At the EAM (force field) level, cubic TiMoPt<sub>4</sub> (F-43m, cubic) shows a VRH shear modulus G of 56.44 GPa, a Hill Young's modulus E<sub>H</sub> of 154.9 GPa, an elastic stiffness constant C<sub>11</sub> of 269.8 GPa, an elastic stiffness constant C<sub>12</sub> of 167.8 GPa, an elastic stiffness constant C<sub>44</sub> of 60.39 GPa and a Hill-averaged Poisson ratio of 0.372.

At the PBE+D4 level, monoclinic Cs<sub>2</sub>LiGaH<sub>4</sub>F<sub>2</sub> (C2/m, monoclinic) (-2% strain applied along the [001] axis) shows a theoretical E<sub>gap</sub> of 2.58 eV.

At the DFT-PBEsol level, NiAs-type SnCu (-3% strain applied along the [0001] axis) shows a DOS near E<sub>F</sub> (about ±0.2 eV) of 0.315 states/eV per atom, an average band velocity magnitude at E<sub>F</sub> of 11.80 10⁵ m/s and a uniaxial stress (tension positive) of -4.944 GPa.

According to DFT-r2SCAN, tetragonal Sr<sub>2</sub>NiWO<sub>6</sub> (I4/m, tetragonal) (remark: not the ground state) has a maximum spin magnetic moment on a single atom of 1.671 Bohr magnetons. Measurements on it find an ordered moment of 1.9 μB (for Ni, give or take 0.2, at 1.5 K, by neutron diffraction, on a powder).

At the PBE+D3(BJ) level, W2SSe3 (Pmn21) shows a distance from W to its farthest first-shell neighbor of 2.539 Å.

At the PBE0@PBE level, monoclinic GeSiN<sub>2</sub>O (Cc, monoclinic) (-1.5% biaxial strain parallel to (001)) shows a theoretical lowest direct bandgap of 6.187 eV.

According to PBE+D3(BJ), monoclinic LuNbP<sub>2</sub>I<sub>2</sub> (Pm, monoclinic) ((100) plane strained biaxially by +4.5%, remaining dimensions unchanged) has a mean NN distance of 2.648 Å, a smallest first-neighbour distance of iodine of 3.025 Å and a distance from I to its farthest first-shell neighbor of 3.168 Å.

At the DFT-PBE level, tetragonal Cs<sub>3</sub>CoBr<sub>5</sub> (I4/mcm, tetragonal) (non-spin-polarized) shows a V/N of 41.1 Å³/atom. In experiments on Cs3CoBr5 (I4/mcm), the volume is 37.39 Å³/atom (diffraction).